the (110) Ag<sub>7</sub>Cu<sub>3</sub> surface (P4mm, no. 99) (8.0 Å thick film) was studied in HSE06, where its workfunction equals 4.15 eV.

Experimentally, YBiO3 (defective fluorite-type cubic, Fm-3m) has a smallest direct gap of 3.6 eV (film, spectroscopic ellipsometry and optical transmission). the (0001) YBiO<sub>3</sub> surface (R-3, no. 148) (19.7 Å thick film) was studied in HSE06, where its calculated VBM–CBM gap equals 3.74 eV.

Within SevenNet-0 (machine-learned potential), Ga<sub>Pd</sub> (q = 0) (site 2 of 3) in La<sub>2</sub>Pd<sub>4</sub>CuGa<sub>3</sub> (P-4m2, no. 115) (pure-element reservoirs, 30-atom supercell) (remark: doubtful: it relaxed to a cell whose proportions differ from the given one's by over 8%) is found to have a defect formation enthalpy ΔH<sub>f</sub> of 0.33 eV.

Within r²SCAN, Co<sub>4</sub>Ru<sub>2</sub>NiPdCu<sub>6</sub> (Amm2, no. 38) is found to have an E<sub>f</sub> of 0.14 eV atom⁻¹.

Va<sub>Sr</sub> (q = 0) in SrNi<sub>2</sub>Si<sub>2</sub> (I4/mmm, no. 139) (pure-element reservoirs, 25-atom supercell) was studied in GGA-PBEsol, where its defect formation enthalpy ΔH<sub>f</sub> equals 3.58 eV.

Within GGA-PBEsol, P<sub>O</sub> in alpha-silver aluminate (1 in every 26 substituted) is found to have a substitution energy E<sub>sub</sub> of 6.72 eV.

Within r²SCAN, Au<sub>Ir</sub> (next to 3 In and 6 Y) in Y<sub>3</sub>Ir<sub>2</sub>In<sub>4</sub> (P-6, no. 174) (dopant: Au, 25%) (remark: doubtful: the k-mesh, or the interpolation on it, may be too coarse) is found to have an a-axis lattice constant of 7.780 Å and a lattice parameter c of 3.926 Å.

Within HSE06, the (001) Ta<sub>3</sub>WRu<sub>2</sub> surface (Imma, no. 74) (6.7 Å thick film) is found to have a density of states within about 0.2 eV of the Fermi energy of 0.707 states/eV per atom.

Within r²SCAN, Ga substituting for Fe in MnFe2Ni2 (R-3m) (1 in 14) is found to have a density of states within about 0.4 eV of the Fermi energy of 0.746 states/eV per atom, a DOS spin polarization near E<sub>F</sub> of -57.04 %, a total spin moment per cell of 73.37 μ_B and a maximum local spin moment of 3.676 μ_B.

Within HSE06, a (11-20) slab of cesium hexafluoroplatinate(IV) (Cs<sub>2</sub>PtF<sub>6</sub>) (P-3m1, no. 164) (9.3 Å thick film) is found to have a mean nearest-neighbour (NN) spacing of 2.172 Å, a height difference between the highest and lowest nuclei in the film of 8.874 Å and a minimum distance between any two atoms of 1.919 Å.

In the lab, PtSe2 (1T, P-3m1) shows a band gap of 0.62 eV (film, bilayer, scanning tunneling spectroscopy). platinum diselenide (PtSe<sub>2</sub>) (Pa-3, no. 205) was studied in HSE06, where its calculated VBM–CBM gap equals 0.00 eV.

Within rVV10, Ta substituting for Bi in rhombohedral Bi2Se3 (R-3m) (1 in 14) (remark: doubtful) is found to have a substitution energy E<sub>sub</sub> of 0.39 eV.

B<sub>i</sub> (q = 0) in LaYSbO<sub>2</sub> (I4mm, no. 107) (pure-element reservoirs, 25-atom supercell) was studied in r2SCAN+SOC (remark: doubtful: it includes the strain energy of another functional's geometry), where its defect formation enthalpy ΔH<sub>f</sub> equals 1.57 eV.

europium hydride bromide (EuHBr) (P4/nmm, no. 129) was studied in GGA-PBEsol, where its calculated VBM–CBM gap equals 0.22 eV.

A thin (11-20)-oriented layer of LaAuCu<sub>2</sub> (thickness: approx. 9 Å, indexing: ordered cell, substitution: Ag for outermost Au) was studied in GGA-PBEsol, where its mean nearest-neighbour (NN) spacing equals 2.623 Å, its thickness between the outermost atoms equals 6.648 Å and its substituent–host nearest-neighbor distance in the film equals 2.666 Å.

Zn<sub>7</sub>S<sub>3</sub>Te<sub>2</sub>Se<sub>2</sub> (Imm2, no. 44) was studied in Stillinger-Weber (force field), where its transverse elastic wave velocity in the polycrystal equals 2.643 km/s and its Debye temperature from elastic wave velocities equals 309.1 K.

Within PBEsol+DMFT, the (101) surface of LaCoSb2 (P4/nmm) (8.0 Å film) is found to have a largest screened d-shell local moment in the paramagnetic phase of 0.596 μ_B, a highest instantaneous on-site magnetic moment of the d electrons of 1.490 μ_B and a quasiparticle mass enhancement of 1.726.

Within PBEsol+SOC, Sn<sub>As</sub> in UCu<sub>2</sub>As<sub>2</sub> (P-3m1, no. 164) (1 in every 18 substituted) is found to have a density of states within about 0.4 eV of the Fermi energy of 0.997 states/eV per atom, a total spin moment per cell of 14.66 μ_B, a maximum local spin moment of 1.657 μ_B and a magnitude of the largest atomic orbital magnetic moment of 2.278 μ_B.

Within r2SCAN+D3(BJ), a sheet of SnPt2S2Se4 (C2/m) (1 layer) is found to have a calculated VBM–CBM gap of 1.66 eV.

Within rMS-RPBEl, SrZnGa<sub>2</sub>Sn (Imm2, no. 44) is found to have a density of states within about 0.2 eV of the Fermi energy of 0.208 states/eV per atom.

Within GGA-PBEsol, the (10-10) Sr<sub>6</sub>SiSn<sub>2</sub> surface (P-62m, no. 189) (14.9 Å thick film) is found to have an E<sub>surf</sub> of 0.64 J/m2.

Within GGA-PBEsol, La<sub>3</sub>AuS<sub>6</sub> (P-1, no. 2) is found to have a polycrystalline shear modulus in the Voigt-Reuss-Hill approximation of 17.95 GPa, a modulus of elasticity (Hill average) of 48.75 GPa, a Poisson's ratio (Voigt–Reuss–Hill average) of 0.358, a speed of sound (longitudinal, polycrystalline) of 3.879 km/s and a transverse elastic wave velocity in the polycrystal of 1.824 km/s.

A neutral Pd vacancy (site 1 of 4) in LaPd9In2 (P4/mmm) (24-atom cell) was studied in SG4, where its density of states within about 0.4 eV of the Fermi energy equals 0.693 states/eV per atom.

Within BEEF-vdW, Bi<sub>Ge</sub> (4-fold site) in Y<sub>2</sub>Pd<sub>4</sub>GaGe<sub>3</sub> (C222, no. 21) (1 in every 9 substituted) is found to have a density of states within about 0.4 eV of the Fermi energy of 0.528 states/eV per atom.

Within SOGGA, Lu<sub>Sc</sub> (12-fold site) in Sc<sub>3</sub>Rh (Pnma, no. 62) (1 in every 24 substituted) (remark: doubtful: it includes the strain energy of another functional's geometry) is found to have a substitution energy E<sub>sub</sub> of 0.09 eV.

Within GGA-PBEsol, a neutral Mo vacancy (15-fold site) in Mo10Si5P (C2) (32-atom cell) is found to have a density of states within about 0.4 eV of the Fermi energy of 0.641 states/eV per atom.

A (110) slab of cesium peroxide (CsO) (Cmce, no. 64) (15.9 Å thick film) was studied in r²SCAN, where its E<sub>vac</sub> − E<sub>VBM</sub> equals 2.04 eV.

Within GGA-PBEsol, Sb<sub>Ti</sub> in NiAs-type titanium monoselenide (1 in every 18 substituted) is found to have a density of states within about 0.4 eV of the Fermi energy of 0.675 states/eV per atom.

Within r2SCAN+SOC, BaRuRhP<sub>2</sub> (I-4m2, no. 119) is found to have a density of states within about 0.4 eV of the Fermi energy of 0.360 states/eV per atom.

Within r2SCAN+rVV10, the (11-20) CdHgTe<sub>2</sub> surface (P3m1, no. 156) (6.9 Å thick film) (remark: doubtful: it includes the strain energy of another functional's geometry) is found to have an E<sub>surf</sub> of 0.29 J/m2.

Within HISS, La<sub>Y</sub> (5-fold site) in Y<sub>4</sub>C<sub>5</sub> (Pbam, no. 55) (1 in every 16 substituted) (remark: doubtful: the cell isn't fully relaxed) is found to have a density of states within about 0.4 eV of the Fermi energy of 0.236 states/eV per atom.

Within r²SCAN, Al<sub>Pb</sub> (8-fold site) in Cs<sub>3</sub>RbCd<sub>2</sub>Pb<sub>2</sub> (Pm, no. 6) (1 in every 8 substituted) is found to have an a-axis lattice constant of 7.264 Å, a b lattice parameter of 7.026 Å, a lattice parameter c of 7.622 Å, a ⟨d<sub>NN</sub>⟩ (dopant site, 2-fold coordination) of 2.679 Å and a change in cell volume per atom of -0.489 %.